Simulation summary

Crystal  Space group  System  experiment  Functional  Remark  Result
CaLaGa4  Imm2  -  -  WC  -  density of electronic states g(E) within roughly 0.2 eV on either side of the Fermi level 0.503 states/eV per atom
LiZrPtGa  No. 216  -  -  r²SCAN  -  calculated Eg (direct) 2.015 eV
Zr2PdNiCu2In2  P-4m2  -  -  HSE06  -  ΔEf -0.52 eV/atom
barium titanium oxide (BaTiO₃)  No. 148  -  BaTiO3 (R3m): volume 12.84 Å³/atom (diffraction)  r²SCAN  -  average volume per atom 14.4 Å3/atom
Ba2HfPtO6  Fm-3m  -  -  LDA  -  Voigt–Reuss–Hill shear modulus 109.3 GPa; E_VRH 277.0 GPa; C11 401.6 GPa; C12 95.85 GPa; C44 87.13 GPa
RuRh₄Ga₅  No. 123  keeping the RuRh₄Al₅ lattice  -  r²SCAN  without LO-TO splitting  ω_max(Γ) 263 cm⁻¹
SrAg₂S₂  No. 141  -  -  HSE06  -  calculated Eg (direct) 3.078 eV
InGa6P4Sb3  Cm  -  -  r2SCAN+D3(BJ)-ATM  -  average volume per atom 24.1 Å3/atom
N₂H₈AtCl  No. 216  -  -  r²SCAN  -  directional harmonic mean hole mass ⟨1/mh*⟩⁻¹ 1.953 m₀; maximum zone-centre vibrational frequency of the computational cell 3289 cm⁻¹; alloy formation enthalpy from the P4̄3m parent compounds NH₄At and NH₄Cl 27.04 meV per atom
Cu₃Sn  No. 194  -2% equibiaxial strain in (0001)  -  r²SCAN  doubtful  density of electronic states g(E) within roughly 0.2 eV on either side of the Fermi level 0.286 states/eV per atom; E_strain 6.197 meV per atom
Au10SnGe  P-1  -  -  PBEsol  -  ΔEf 0.00 eV/atom
CuPd₂Sn  No. 225  -  -  r2SCAN-L  -  average volume per atom 15.7 Å3/atom
ordered Mg₀.₅Zn₀.₅Ag  No. 123  -  Mg0.5Zn0.5Ag (Fm-3m): volume 16.78 Å³/atom (diffraction)  r²SCAN  -  average volume per atom 16.6 Å3/atom
scheelite-type HfSiO4  I41/a  -2.4% biaxial strain in the (110) plane  -  HSE06  -  calculated Eg (direct) 6.849 eV
ZrTi₂O₆  No. 8  under 7.5 GPa  -  HSE06  -  calculated band gap Eg 4.80 eV
ZnBr₃  No. 5  keeping the HgBr₃ lattice  -  LDA  -  calculated Eg (direct) 2.356 eV
YZn₂Al  No. 38  -  -  PBEsol  -  average volume per atom 18.0 Å3/atom
Au2CdI4  I-42m  -  -  PBEsol  -  effective mass of electrons 0.13 m₀
LaYLuF₃Br₆  No. 8  -  -  optPBE-vdW  -  ΔEf -2.91 eV/atom
ScPdGa  No. 63  -  -  SevenNet-0 (machine-learned potential)  -  average volume per atom 17.7 Å3/atom
Nb₃Pd₂  No. 139  -3% equibiaxial strain in (001)  -  TPSS  -  calculated band gap Eg 0.00 eV
Sn2GeSi9  P3m1  +2.4% uniaxial strain along [0001], other dimensions held  -  SevenNet-l3i5 (machine-learned potential)  -  wavenumber of the lowest-lying optical phonon at the Brillouin zone centre (negative if imaginary) 38.32 cm⁻¹
Al₂In₃Ga₃N₈  No. 156  -  -  LDA  doubtful: it includes the strain energy of another functional's geometry  ΔEf -0.68 eV/atom
Cd₃Mg₄S₆Se  No. 160  -  -  PET-MAD-S 1.6 (machine-learned potential)  -  bulk modulus B 57 GPa
Te₂Se  No. 186  -  -  HISS  -  calculated band gap Eg 0.91 eV
RuNi₇  No. 225  -  -  r²SCAN  without LO-TO splitting  ω_max(Γ) 301 cm⁻¹
Ta₆CN₅  No. 38  -  -  PBEsol  -  ΔEf -1.20 eV/atom
Sn3Ge3Pb4  R3m  -  -  PBEsol  -  wavenumber of the lowest-lying optical phonon at the Brillouin zone centre (negative if imaginary) 16.17 cm⁻¹
WPtAg  No. 129  +2.4% equibiaxial strain in (001), other strain components zero  -  EAM (force field)  without LO-TO splitting  ω_max(Γ) 165 cm⁻¹
Ti₅Mo₄Al  No. 123  -  -  vdW-DF  -  calculated band gap Eg 0.00 eV
Fe₃Pb  No. 194  -  -  LDA  -  net magnetic moment μ 1.63 Bohr magnetons per atom
K2SrMgP2  P-4m2  -  -  GW (G0W0@HSE06)  -  calculated Eg (direct) 2.253 eV